r2SCAN+D3(BJ) run on trigonal HfS₃Se₅Sn₃ (space group P3m1, No. 156), [112̄0] axis strained uniaxially by +1% finished: mean atomic volume = 25.0 Å3/atom
GGA-PBEsol run on triclinic Ba₂LaO₆Ru (space group P1̄, No. 2), biaxial ε∥ = -0.5%, (100) plane (remark: not the ground state) finished: mean atomic volume = 15.3 Å3/atom; vs measured: unstrained Ba2LaO6Ru (P-1): volume 15.59 Å³/atom (diffraction)
G0W0+BSE run on trigonal LiSTl (space group P3m1, No. 156) finished: index of refraction n at a wavelength of 589 nm accounting for electron-hole attraction = 2.826
HSE run on rhombohedral rhenium triboride (space group R3̄m, No. 166) finished: E_f = -0.12 eV/atom
rSCAN run on tetragonal Hf₂OTi₂ (space group P4/mmm, No. 123), [110] axis strained uniaxially by -1% finished: N(E) within ~0.2 eV of EF = 0.725 states/eV per atom, ΔE vs. the undeformed cell = 1.246 meV atom⁻¹, uniaxial normal stress (compression negative) = -2.266 GPa
GGA-PBEsol run on Hf2ZrC3 (space group I4/mmm) finished: E_f = -0.98 eV/atom
PET-OMat-S (machine-learned potential) run on trigonal Cd₂S₂TeZn (space group P3m1, No. 156) finished: GH = 17.04 GPa, aggregate Young's modulus Y (VRH) = 45.55 GPa, second-order elastic constant C11 = 67.78 GPa, second-order elastic constant C12 = 32.16 GPa, second-order elastic constant C13 = 32.61 GPa, second-order elastic constant C33 = 90.98 GPa
vdW-DF2 run on trigonal Br₆VZr (space group P3̄1m, No. 162), at 1.5 GPa finished: net spin moment = 0.00 μ_B/atom
GGA-PBEsol run on hexagonal indium oxide (space group P6₃/mmc, No. 194) (remark: without LO-TO splitting) finished: highest phonon wavenumber at q = 0 (without LO–TO splitting) = 600 cm⁻¹; vs measured: In2O3 (cubic bixbyite, Ia-3): highest zone-centre phonon 628 cm⁻¹ (powder, 300 K, Raman scattering)
GGA-PBEsol run on GaAl2P2As (space group P3m1), at 1 GPa (remark: without LO-TO splitting) finished: highest phonon wavenumber at q = 0 (without LO–TO splitting) = 438 cm⁻¹
HSE run on monoclinic CSiSn (space group Cm, No. 8) finished: computed E_gap = 0.00 eV
GGA-PBEsol run on ζ-niobium pentoxide finished: computed E_gap = 2.60 eV; vs measured: Nb2O5 (phase not stated): band gap 3.4 eV (approximate)
r²SCAN run on Hf2O (space group Pnnm) finished: ρ_calc = 13.55 g cm⁻³, mean NN distance = 2.261 Å, lattice parameter along the a axis = 5.073 Å, lattice parameter b = 5.704 Å, cell parameter along the c axis = 3.159 Å, ⟨dNN⟩ (Hf site, 3-fold coordination) = 2.268 Å
PET-OMat-S (machine-learned potential) run on Cd4SSe2Te (space group P-4m2) finished: mean atomic volume = 30.4 Å3/atom
PBEsol+D3(BJ) run on trigonal CsCu₃Se₂ (space group P3̄m1, No. 164) finished: mean atomic volume = 26.3 Å3/atom
PET-OMAD-S (machine-learned potential) run on B1 yttrium nitride, [001] axis strained uniaxially by -1.5% finished: lowest zone-center optical phonon frequency (negative if imaginary) = 217.0 cm⁻¹
PET-OMAD-S (machine-learned potential) run on L12 Ni₃Sn finished: mean atomic volume = 12.4 Å3/atom; vs measured: volume 13.03 Å³/atom (diffraction)
r²SCAN run on cubic manganese hexafluorozirconate, biaxial ε∥ = -1%, (001) plane (remark: without LO-TO splitting) finished: highest phonon wavenumber at q = 0 (without LO–TO splitting) = 655 cm⁻¹
LAK run on A15 IrV₃ (space group Pm3̄n, No. 223), +2.25% shear, axes [001] and [110] finished: N(E) within ~0.2 eV of EF = 0.447 states/eV per atom
HSE run on monoclinic zirconium diselenide (space group P2₁/m, No. 11), keeping the ZrS₂ lattice finished: computed Eg (direct) = 1.101 eV; vs measured: unstrained ZrSe2 (P-3m1): smallest direct gap 1.61 eV
HISS run on MnBiSbO6 (space group P312) (remark: doubtful: the cell and its end members may not have kept one structure) finished: mixing energy relative to MnSb₂O₆ and MnBi₂O₆ in the P3̄1m structure = 6.058 meV atom⁻¹
GGA-PBEsol run on cubic ordered Na₀.₇₅Li₁.₂₅Te (space group P4̄3m, No. 215) finished: hole effective mass (harmonic mean over directions) = 0.549 m₀, GH = 11.21 GPa, aggregate Young's modulus Y (VRH) = 29.12 GPa, largest normal-mode wavenumber at the simulation cell's Brillouin-zone center = 326.8 cm⁻¹, mixing energy relative to Li₂Te and Na₂Te in the Fm3̄m structure = 42.44 meV atom⁻¹, Poisson's ratio (Voigt–Reuss–Hill average) = 0.298
r2SCAN+D3(BJ)-ATM run on monoclinic scandium tantalate (space group C2/c, No. 15) finished: computed Eg (direct) = 4.432 eV
GGA-PBEsol run on BaSb2B2O7 (space group R32) finished: lowest zone-center optical phonon frequency (negative if imaginary) = 63.12 cm⁻¹, mean electronic dielectric constant ε∞ = 4.349, direction-averaged n(0) = 2.085, ne − no = -0.294
GGA-PBEsol run on trigonal BaCu₂LaZn₂ (space group P3̄m1, No. 164) (remark: without LO-TO splitting) finished: highest phonon wavenumber at q = 0 (without LO–TO splitting) = 161 cm⁻¹
r²SCAN run on hexagonal Pd₅Ru (space group P6̄2m, No. 189) (remark: doubtful: two programs disagree under PBEsol) finished: mean atomic volume = 14.7 Å3/atom
HSE03 run on cubic CrMoV₂ (space group F4̄3m, No. 216) finished: N(E) within ~0.2 eV of EF = 0.814 states/eV per atom, Fermi velocity averaged over the Fermi surface = 5.268 10⁵ m/s
PBE0+SOC run on rhombohedral Be₃Hg₄Se₂Te₅ (space group R3m, No. 160) finished: mean atomic volume = 27.7 Å3/atom
N12 run on TaNbAs2O10 (space group Amm2) (remark: doubtful) finished: average electron effective mass = 2.02 m₀
r²SCAN run on rhombohedral GaNTi₂ (space group R3̄m, No. 166) finished: lattice parameter along the a axis = 2.992 Å, cell parameter along the c axis = 20.01 Å, ρ_calc = 5.764 g cm⁻³, mean NN distance = 2.254 Å, shortest Ga–X distance (X in the first shell) = 2.780 Å, maximum distance from Ga to its first-shell neighbors = 2.992 Å; vs measured: GaNTi2 (hexagonal, P63/mmc): density 5.75 g/cm³ (from lattice parameters)
vdW-DF2 run on orthorhombic tantalum digermanide (space group Fddd, No. 70) finished: N(E) within ~0.2 eV of EF = 0.413 states/eV per atom
HSE06+D3(BJ) run on orthorhombic Br₂ILa (space group Cmc2₁, No. 36), [100] axis strained uniaxially by +2% finished: computed E_gap = 3.48 eV